Formula, Symmetry, System, Functional, Remark, Result, measured
Se2Sn, Fd-3m, -, PBE+D3, -, cell volume per atom 27.6 A^3/atom, Se2Sn (P-3m1): volume 25.74 Å³/atom (diffraction)
AgLi3, Fm-3m, (001)-plane biaxial strain: +1.6%, MACE-MPA-0 (machine-learned potential), -, frequency of the lowest Γ-point optical mode (negative values denote imaginary frequencies) 147.3 cm-1, -
O8Si3Ti, P-4m2, ordered Pmm2 structure, PBEsol, -, cell volume per atom 18.7 A^3/atom, -
AlFe6N2P, I-42m, -, PBEsol, -, net magnetization 0.43 μ_B/atom, -
SeSn, -, "ultrathin sheet, biaxial in-plane strain ε = +1%", PW91, doubtful, electron effective mass m* 0.16 m₀, -
BiO6Pb2Ta, Fm-3m, -, SevenNet-l3i5 (machine-learned potential), -, frequency of the lowest Γ-point optical mode (negative values denote imaginary frequencies) -203.5 cm-1, -
AgInSn2, P-6m2, uniaxial [11-20] strain of -3%, TPSS, doubtful, D(E) averaged from about 0.2 eV below to about 0.2 eV above E_F 0.454 states/eV per atom; ΔE vs. the undeformed cell 0.770 meV atom⁻¹, -
GePd6Si2, P-6, uniaxial [0001] strain of +1%, SCAN, -, ΔE vs. the undeformed cell 0.303 meV atom⁻¹; uniaxial stress (tension positive) 0.703 GPa, -
InGaSe2, -, "sheet, on the lattice of InGaS2", PBEsol+D3, doubtful, electron affinity χ 3.77 eV, -
CMoSiTa, R3m, -, LDA, doubtful: it includes the strain energy of another functional's geometry, formation energy from the elements -0.26 eV per atom, -
Cl3NbO, P42/mnm, at 3 GPa, LDA, -, electron effective mass m* 0.93 m₀, -
Cd6SeTe5, P2/m, -, PBEsol, doubtful, D(E) averaged from about 0.4 eV below to about 0.4 eV above E_F 0.317 states/eV per atom, -
Ge2N2O, Cmc21, (001)-plane biaxial strain: +1.5%, PBE, -, longest O bond length in the first coordination shell 1.799 angstrom; out-of-plane strain normal to (001) -0.324 %, -
MgTe, Fm-3m, started as P3221, PBE, doubtful: it includes the strain energy of another functional's geometry, energy relative to zinc blende 66.73 meV atom⁻¹, -
ordered CdHf0.5Zr0.5O3, Fm-3m, -, PBEsol, -, formation energy from the elements -2.18 eV per atom, -
BiCs, P21/c, +6.75% shear deformation between [001] and [010], PBE, -, theoretical band gap E_g 0.32 eV, -
NiO, -, ultrathin sheet, SevenNet-0 (machine-learned potential), -, frequency of the lowest Γ-point optical mode (negative values denote imaginary frequencies) 56.85 cm-1, -
O4TiV, Cmmm, uniaxial [001] strain of -3%, PBE, -, cell volume per atom 10.2 A^3/atom, -
ClMn2P, R-3m, -, PET-OMat-S (machine-learned potential), doubtful: it relaxed to a cell whose proportions differ from the given one's by over 8%; without LO-TO splitting, maximum zone-center phonon frequency (no LO-TO splitting) 352 cm-1, -
antiperovskite Fe3GaN, -, NSP calculation, r2SCAN, doubtful: it includes the strain energy of another functional's geometry, energy relative to the ferromagnetically initialized state 422.5 meV per Fe atom, -
YAlSe3, R32, -, LDA, -, theoretical minimum direct energy gap 1.137 eV, -
Ba3Sn2Te7, I4/mmm, at 1 GPa, PBEsol, -, volume change -2.827 %, -
PbB2CGe, Ima2, -, PBEsol, -, theoretical band gap E_g 0.00 eV, -
CrN4Nb2W, P-3m1, -, LDA, not the ground state, D(E) averaged from about 0.2 eV below to about 0.2 eV above E_F 0.393 states/eV per atom; maximum spin magnetic moment on a single atom 0.000 μ_B, -
ordered Ti0.5Hf0.5SSe, -, ultrathin sheet, PBE, -, vacuum work function 5.53 eV, -
BC3Ti6, Amm2, -, PET-OMat-S (machine-learned potential), -, cell volume per atom 10.9 A^3/atom, -
rock-salt YS, Fm-3m, -, PET-MAD-S 1.6 (machine-learned potential), -, cell volume per atom 21.2 A^3/atom, volume 20.65 Å³/atom (diffraction)
GeSi2, Cm, -, PBEsol, -, cell volume per atom 21.0 A^3/atom, -
beta-N4Si3, P63/m, -, PBE, doubtful: it includes the strain energy of another functional's geometry, formation energy from the elements -1.10 eV per atom, "formation enthalpy -828 kJ/mol (powder, 298.15 K, fluorine combustion calorimetry)"
AsBr2RbSn2, P-6m2, using the RbPb2AsBr2 cell parameters, PBEsol, -, average nearest-neighbor distance 3.151 angstrom; mean bond length between the Sn site and its 7 nearest neighbours 3.168 angstrom, -
WMoGe2Si2, Amm2, -, LDA, doubtful, D(E) averaged from about 0.2 eV below to about 0.2 eV above E_F 0.139 states/eV per atom, -
F6VZr, Fm-3m, -, PW91, -, maximum spin magnetic moment on a single atom 2.398 μ_B, -